DFT results

Rb2O [P-3m1, #164] by GGA-PBEsol → volume per atom 33.2 Å^3/atom [experiment: Rb2O (Fm-3m): volume = 25.52 Å³/atom (diffraction)]
Zn7S2Se3Te2 [R3m] by r²SCAN → electron effective mass m* 0.15 m_0
NbMo [Cmmm, #65] by LDA → density of states within about 0.2 eV of the Fermi energy 0.581 states/eV per atom, average Fermi velocity 8.111 10⁵ m/s
B2Se3 [Cmc21, #36] by HSE → theoretical smallest direct gap 2.700 eV
P2Te5 [Fdd2, #43] by LDA (remark: without LO-TO splitting) → highest-frequency Γ mode without LO–TO splitting 303 1/cm
HfZr3O [Pm-3m, #221] by PET-OMAD-S (machine-learned potential) (remark: without LO-TO splitting) → highest-frequency Γ mode without LO–TO splitting 450 1/cm
Mg5SSeTe3 [R3m, #160], +0.8% uniaxial strain along [0001] by GGA-PBEsol → volume per atom 29.6 Å^3/atom
Hg7S2Se2Te3 [R3m] by PET-OMat-S+D3(BJ) (machine-learned potential) → G_Hill 12.52 GPa, Young's modulus (Voigt–Reuss–Hill average) 34.31 GPa, stiffness matrix element C11 64.83 GPa, stiffness matrix element C12 33.32 GPa, stiffness matrix element C13 32.17 GPa, stiffness matrix element C33 72.66 GPa